formula; space group; case; functional; remark; result; observed
B2AsSb; R3m; +2.4% biaxial strain in the (0001) plane; PBEsol+D3; -; V/N 16.1 A^3/atom; -
L12 FePt3; Pm-3m; +1.5% uniaxial strain along [110]; DFT-PBEsol; not the ground state; lowest optical-branch frequency at the BZ center (negative for an imaginary mode) 101.3 cm^-1; -
BiIn2SbS6; Pmn2_1, #31; +0.75% biaxial strain in the (100) plane; RS-DDH; -; calculated energy gap 2.36 eV; -
ZnMoNb2; P4/mmm, #123; -2.25% uniaxial strain along [110]; PET-OMat-S (machine-learned potential); -; "strain energy 5.020 meV/atom; uniaxial stress (tension positive) -4.155 GPa"; -
InAgCa2; P4/mmm, #123; -; HSEsol; -; density of states within about 0.2 eV of the Fermi energy 0.475 states/eV per atom; -
SnPb2SSe2; P-3m1, #164; -1% biaxial strain in the (10-10) plane; BEEF-vdW; -; "strain energy 1.532 meV/atom; mean in-plane stress (negative in compression) -0.823 GPa"; -
MoTi3C2As2; P3m1, #156; -; DFT-PBEsol; -; "elastic stiffness coefficient c44 181.1 GPa; isotropic Poisson ratio (VRH) 0.232; polycrystalline longitudinal elastic wave velocity vl 7.519 km/s; transverse elastic wave velocity in the polycrystal 4.439 km/s; elastic Debye temperature θD 624.9 K"; -
WZr3Si2; Fmm2, #42; -; DFT-HSE06; -; "density of states within about 0.2 eV of the Fermi energy 0.496 states/eV per atom; VRH shear modulus G 118.6 GPa; E_VRH 287.3 GPa; isotropic Poisson ratio (VRH) 0.211; polycrystalline longitudinal elastic wave velocity vl 6.338 km/s; transverse elastic wave velocity in the polycrystal 3.835 km/s"; -
Mg3Hf2ZrIr3In3; Imm2; -; DFT-PBEsol; -; "transverse elastic wave velocity in the polycrystal 2.140 km/s; elastic Debye temperature θD 275.6 K"; -
Mg4Sb2O; I4/mmm, #139; -; DFT (LDA); without LO-TO splitting; highest phonon wavenumber at q = 0 (without LO–TO splitting) 363 cm^-1; -
CuTa3; P4/mmm, #123; -; DFT-r2SCAN; -; V/N 16.5 A^3/atom; -
Ir8PdPt; P4/m; -; optB88-vdW; -; density of states within about 0.2 eV of the Fermi energy 1.120 states/eV per atom; -
NaO; P63/mmc; at 3 GPa; DFT-PBEsol; -; V/N 11.7 A^3/atom; NaO (P-62m) at ambient pressure: volume 12.40 Å³/atom (diffraction)
Ta2WNb2C5; P3m1; -; DFT-PBEsol; doubtful; phonon-induced electrical resistivity in the c direction at 300 K 141.9 μΩ·cm; -
Mg2ZrRh4In; P4/mmm; -; DFT-HSE06; -; calculated energy gap 0.00 eV; -
Ni2W; Immm, #71; -2% biaxial strain in the (001) plane; r2SCAN+rVV10; -; "density of states within about 0.2 eV of the Fermi energy 0.548 states/eV per atom; average vF 4.389 10⁵ m/s; strain energy 16.23 meV/atom; mean in-plane stress (negative in compression) -10.99 GPa"; -
Ga7P5As2; R3m, #160; -; DFT-PBEsol; -; lowest optical-branch frequency at the BZ center (negative for an imaginary mode) 40.37 cm^-1; -
PdMoHf4; P4/mmm, #123; on the lattice of Ti4MoPd; DFT (LDA); -; density of states within about 0.2 eV of the Fermi energy 0.902 states/eV per atom; -
RhSrSi6; P4/mmm, #123; on the lattice of SrRhAl6; DFT-r2SCAN; -; "mean nearest-neighbour distance 2.611 Å; mean first-shell distance at the Si site 2.728 Å"; -
Ta4Nb; I4/mmm, #139; on the lattice of NbW4; PBEsol+DMFT; -; "largest lasting magnetic moment of any d shell in the paramagnetic regime 0.087 Bohr magnetons; highest instantaneous on-site magnetic moment of the d electrons 1.720 Bohr magnetons; mass enhancement m*/m 1.021"; -
Ca2CdSbBi; Cmc2_1, #36; -; PET-OMAD-S+D3(BJ) (machine-learned potential); -; "lowest optical-branch frequency at the BZ center (negative for an imaginary mode) 41.20 cm^-1; average κL at 300 K 1.082 W m-1 K-1; average lattice thermal conductivity of the isotopically pure crystal at 300 K 1.088 W m-1 K-1"; -
Sn2GaPtBa; Imm2, #44; -; DFT-PBEsol; -; elastic Debye temperature θD 202.5 K; -
C2GeSi7; Imm2; -; vdW-DF-cx; doubtful: it includes the strain energy of another functional's geometry; formation energy from the elements 0.28 eV/atom; -
RuCo4Al5; P4/mmm; -; MACE-MPA-0 (machine-learned potential); without LO-TO splitting; highest phonon wavenumber at q = 0 (without LO–TO splitting) 368 cm^-1; -
WAg2Ni; Pmmm; -; DFT-r2SCAN; -; "D_calc 12.64 g/cm3; mean nearest-neighbour distance 2.612 Å; a-axis length 2.659 Å; b-axis lattice constant 4.305 Å; lattice parameter c 5.257 Å; average distance from the Ag site to its 12 nearest neighbors 2.782 Å"; -
Ag2CdI4; P-42m; -; DFT-r2SCAN; -; CBM effective mass 0.27 m_e; -
MgBe3S2Te2; Amm2; -; DFT-PBEsol; -; V/N 19.9 A^3/atom; -
CoRh5; P4/mmm, #123; -; DFT-r2SCAN; doubtful; V/N 13.4 A^3/atom; -
Fe2BaSe4; I4/m, #87; -; MACE-MPA-0 (machine-learned potential); not the ground state; V/N 23.9 A^3/atom; -
Mg3NiO4; Pm-3m; -; DFT-r2SCAN; -; V/N 9.2 A^3/atom; -
AlHg2CuS4; I-42m, #121; -; TM; -; formation energy from the elements -0.44 eV/atom; -
Al2PtNb; P4/mmm, #123; +1.5% uniaxial strain along [001], other dimensions held; HISS; -; lowest optical-branch frequency at the BZ center (negative for an imaginary mode) 93.66 cm^-1; -